Computed values

| Formula | Symmetry | Case | Theory | Remark | Volume [Å³ per atom] | experimental value |
|---|---|---|---|---|---|---|
| ScSb3Se4TeS | Pm | - | vdW-DF-cx | - | 26.3 | - |
| MoPt | Pmma | -0.5% uniaxial deformation along [001] | HSE | - | 14.9 | - |
| gallium vanadate | I41/a | - | HSE | doubtful: it relaxed to a cell whose proportions differ from the given one's by over 8% | 13.3 | - |
| Ta3NbV2N6 | P-6 | - | DFT-LDA | - | 10.3 | - |
| PbCoCu2O4 | P4/mmm | - | CHGNet 0.3.0 (machine-learned potential) | - | 13.8 | - |
| RhAlBr6 | C2 | - | r2SCAN+D3(BJ) | - | 26.6 | - |
| cooperite (platinum(II) sulfide) | - | - | GGA-PBEsol | - | 18.3 | volume 18.36 Å³/atom (diffraction) |
| HgZn3Se4 | P-43m | - | B3LYP+SOC | - | 25.7 | - |
| Ga3Al3P2Sb4 | P3m1 | +1.5% uniaxial deformation along [11-20] | DFT-LDA | - | 25.5 | - |
| calcium nitride | P-3m1 | under biaxial strain of -1.2% in the (10-10) plane | TPSSh | - | 17.3 | - |
| KYSSe | R3m | - | TPSS | - | 27.8 | - |
| CdAt2 | R-3m | at 1 GPa | optB88-vdW | - | 38.8 | - |
| Cu2ZnGeTe4 | I-4 | under biaxial strain of -1.5% in the (001) plane | optPBE-vdW | - | 28.2 | - |
| VSn | I4/mmm | - | LAK | - | 20.0 | - |
| MgCdZnS3 | R3m | -2% uniaxial strain along [11-20] | GGA-PBEsol | - | 22.0 | - |
| B4AsP3 | Cm | - | GGA-PBEsol | - | 12.0 | - |
| MgZn2Cd3Se3Te3 | Cm | - | GGA-PBEsol | - | 28.7 | - |
| MgCd3Te4 | I-42m | - | LAK | - | 36.7 | - |
| Ti4NbWAl6 | C2/m | - | HSE | - | 15.8 | - |
| Ti6O | P-31m | - | r2SCAN-L | - | 15.2 | volume 15.43 Å³/atom (diffraction) |
| CaCuTeF | P4/nmm | under biaxial strain of +1.5% in the (001) plane | DFT-LDA | - | 18.0 | - |
| LaY3Sb2Se2 | Pm | under biaxial strain of -1.5% in the (100) plane | GGA-PBEsol | - | 26.6 | - |
| GaInS3 | Cmc21 | - | HSE06+D3(BJ) | - | 21.5 | - |
| KAgSO4 | I-4 | - | MACE-MPA-0 (machine-learned potential) | - | 20.0 | - |
| BaLaPt4 | F-43m | - | GGA-PBEsol | - | 19.9 | - |
| PoO2 | Fm-3m | +2% biaxial strain in the (001) plane | HISS+SOC | - | 13.6 | unstrained PoO2 (Fm-3m): volume 14.93 Å³/atom (diffraction) |
| Pt3Te4Se2 | R3 | - | SCAN+rVV10 | - | 23.0 | - |
| SrHSBr | P63mc | - | r²SCAN | - | 28.3 | - |
| BaSr2CaSe2S2 | P2/m | - | optB88-vdW | - | 29.8 | - |
| MgCdSSe | Pmm2 | - | GGA-PBEsol | - | 25.3 | - |
| Ba2SrCaSb2 | P-4m2 | - | PET-MAD-S 1.6 (machine-learned potential) | - | 38.6 | - |
| HfTiN | Cmmm | - | HSE | - | 13.7 | - |